HISS gives the (11-20) surface plane of ordered Ga0.6Al0.4P0.8Sb0.2 (R3m, no. 160) (5.9 Å slab) an IP of 5.71 eV.

B3LYP predicts that beta-distrontium silicate (P21/c, no. 14) has a calculated largest energy gap near the Fermi level of 6.514 eV and a calculated energy separation between the highest filled and lowest empty states of 6.514 eV.

r2SCAN+rVV10 predicts that substitutional Be on the Te site in InSiTe3 (P-31m, no. 162) (on 1 of 18 sublattice sites) (remark: doubtful: it includes the strain energy of another functional's geometry) has a substitution energy of 2.63 eV.

r2SCAN+rVV10 gives the (11-20) surface of SrSnS3 (R-3) (13.6 Å film) a calculated VBM–CBM gap of 1.75 eV.

SOGGA predicts that neutral interstitial C in elemental sodium (Im-3m, no. 229) (pure-element reservoirs, 32-atom supercell) (remark: doubtful: it includes the strain energy of another functional's geometry) has a defect formation enthalpy ΔH_f of 4.10 eV.

r²SCAN predicts that a neutral C monovacancy in Nb2CuC MAX phase (32-atom host supercell) has an average outward displacement of the defect's nearest neighbors of -0.023 Å and a greatest distance moved by any host atom of 0.330 Å.

PBE0@PBE predicts that a two-dimensional crystal of α-gallium monotelluride (1L) has a calculated VBM–CBM gap of 2.78 eV. In the lab, GaTe (C2/m) shows a band gap of 1.67 eV (nanostructure, 4 layers, room-temperature photoluminescence peak).

r²SCAN predicts that neutral interstitial H in zinc diarsenide (I4122, no. 98) (24-atom host supercell) has a greatest distance moved by any host atom of 0.451 Å.

PET-MAD-S 1.6 (machine-learned potential) gives a neutral Ta antisite on the Ge site in Ta4AlGe (I422, no. 97) (pure-element reservoirs, 24-atom supercell) a defect formation enthalpy ΔH_f of 3.63 eV.

r2SCAN+D3(BJ) predicts that the (100) surface of CaLa2As2 (P4/mbm) (12.0 Å film) has a calculated VBM–CBM gap of 0.00 eV.

HISS gives Nb2Sn3S10 (C2/m, no. 12) a calculated minimum direct band gap of 0.669 eV.

MACE-MPA-0 (machine-learned potential) predicts that ordered Mg0.1Cd0.1Hg0.8S0.8Se0.2 (C2, no. 5) has a Hill-averaged shear modulus G_H of 14.16 GPa, a modulus of elasticity (Hill average) of 38.58 GPa, a highest phonon frequency at q = 0 for the cell used in the calculation of 301.0 cm-1, a mixing enthalpy with respect to Imm2 MgHg4S4Se and Imm2 CdHg4S4Se of 0.492 meV per atom, a Voigt-Reuss-Hill Poisson ratio ν_VRH of 0.362 and a polycrystalline longitudinal sound velocity of 3.167 km/s.

r2SCAN+rVV10 predicts that the (10-11) surface plane of Ba4Au3 (R-3m, no. 166) (9.4 Å slab) has an E_surf of 0.59 J/m^2.

r²SCAN gives S substituting for P in CaCd2P2 (P-3m1) (25% S) a lattice parameter a of 4.379 Å, a lattice parameter c of 6.877 Å, a mean distance between the dopant and its 7 nearest neighbours of 2.863 Å and a ΔV_atom/V_atom of 1.601 %.

PET-MAD-S 1.6 (machine-learned potential) gives IrAl3 (Cmcm, no. 63) a mean atomic volume of 15.3 Å^3/atom.

HSE06 gives Lu5Sc3C6 (P1, no. 1) an E_form of -0.50 eV/atom.

HSE03 gives ZrMoSi (Pnma, no. 62) a calculated VBM–CBM gap of 0.00 eV.

HSE06 predicts that the (110) surface plane of Sc5IrNi4 (P4/mmm, no. 123) (6.6 Å slab) has a calculated VBM–CBM gap of 0.00 eV.

LDA predicts that Ba4N2HBr (R-3m) (remark: doubtful) has a harmonic average of the effective mass of holes over crystal directions of 1.401 m_0.

r²SCAN gives the (110) surface plane of MgInSnBi (P4mm, no. 99) (14.6 Å slab) an avg. NN distance r_NN of 3.135 Å, a film thickness (nucleus to nucleus) of 12.35 Å and a minimum interatomic distance of 3.042 Å.

PBEsol predicts that V3GaC (Cmcm, no. 63) has a mean atomic volume of 11.8 Å^3/atom.

r²SCAN gives ScCu5Sn2 (P4/mmm, no. 123) a lattice parameter a of 4.265 Å and a lattice parameter c of 6.733 Å.

LDA predicts that substitutional Si on the Ge site in Ag2GeSSe2 (Cmc21, no. 36) (on 1 of 6 sublattice sites) has a calculated energy separation between the highest filled and lowest empty states of 0.108 eV.

rev-vdW-DF2 predicts that the (101) surface plane of ordered Sr2.5Ca0.5Zn2 (P4/mmm, no. 123) (11.3 Å slab) has a work function Φ of 3.01 eV.

HSE06+D3(BJ) gives TaNb2MoS8 (P-6m2, no. 187) an average DOS within approximately ±0.4 eV of the Fermi level of 0.197 states/eV per atom, a spin polarization near the Fermi level of -60.21 % and a largest local spin magnetic moment μ_spin of 0.561 μ_B.

vdW-DF gives neutral interstitial Cu in Hf4TaSe10 (C2/m, no. 12) (30-atom host supercell) (remark: doubtful: the cells may differ in a second way, such as a distortion that only some of them made, so their differences needn't come from the stated change) an average DOS within approximately ±0.4 eV of the Fermi level of 0.242 states/eV per atom.

PBEsol predicts that a neutral Cd vacancy (site 2 of 2) in MgCd2Zn4O7 (Cm) (42-atom cell, from the pure elements) has a defect formation enthalpy ΔH_f of 3.18 eV.

rMS-RPBEl predicts that the (100) surface plane of CaAu2In2 (I4/mmm, no. 139) (4.3 Å slab) has a work function Φ of 3.83 eV.

HISS predicts that the (010) surface plane of CdSiN2 (Pna21, no. 33) (10.0 Å slab) has a CBM depth below vacuum of 3.32 eV.

LDA predicts that indium pyrosilicate (Fd-3m, no. 227) (remark: doubtful: it includes the strain energy of another functional's geometry) has an E_form of -2.53 eV/atom.

SOGGA predicts that Ti6CO2 (Pnnm, no. 58) has an average DOS within approximately ±0.4 eV of the Fermi level of 0.759 states/eV per atom.

HSE06 predicts that Ta3TiSi4 (Cmc21) has an E_form of -0.58 eV/atom.